Formula; Space group; System; measured; Theory; Result
orthorhombic IrSi; -; -; formation enthalpy = -128.8 kJ/mol (powder, high-temperature direct synthesis calorimetry); PBE; formation energy from the elements -0.68 eV atom⁻¹
Ce₂Pt₃Ge₅; Ibam, #72; -; -; r2SCAN; "density 10.57 g/cm^3; E_compound − E_competing phases 1 meV/atom; crystal binding energy relative to isolated atoms 5.33 eV atom⁻¹"
Co3(BO3)2; R3c; -; -; r²SCAN+U; formation energy from the elements -1.89 eV atom⁻¹
Tl₃SbS₃; R3m, #160; -; -; r²SCAN+rVV10; bulk modulus 25 GPa
Eu2HfO5; Cc; U: 5, valence: 3; -; r²SCAN+U, with Eu³⁺ and U = 5 eV; "r2SCAN+U energy of the highest occupied 4f state -3.5 eV; r2SCAN+U energy of the lowest unoccupied 4f state 2.2 eV"
BaFe₄O₇; P3̄1c, #163; -; BaFe4O7 (P63/m): volume = 13.27 Å³/atom (diffraction); r²SCAN+U; atomic volume 13.3 A^3/atom
CuAl₂Cr₃Se₈; R3m, #160; -; -; r2SCAN; formation energy from the elements -0.86 eV atom⁻¹
VSCl; P3̄m1, #164; -; -; r²SCAN+rVV10; atomic volume 20.0 A^3/atom